Simulation summary

In the lab, Se (P21/c) shows a volume of 30.13 Å³/atom (diffraction).
Q: What does PET-OMat-S (machine-learned potential) give for Se (Pmma) (remark: doubtful: it relaxed to a cell whose proportions differ from the given one's by over 8%)?
A: The volume is 26 Å³/atom.

Q: What does MACE-MPA-0 (machine-learned potential) give for ordered Sn$_{0.25}$Si$_{0.5}$Ge$_{0.25}$S$_{2}$ (P2, no. 3) (remark: doubtful: it relaxed to a cell whose proportions differ from the given one's by over 8%)?
A: The volume is 37 Å³/atom.

Q: What does PBEsol give for GeSi$_{2}$C$_{2}$ (R3m, no. 160) (ε$_{biax}$ = +1.6% in the (0001) plane)?
A: The volume is 13 Å³/atom.

When Tc (P63/mmc) is measured, the volume is 14.30 Å³/atom (diffraction).
Q: What does PBEsol give for hcp Tc (P63/mmc)?
A: The volume is 14 Å³/atom.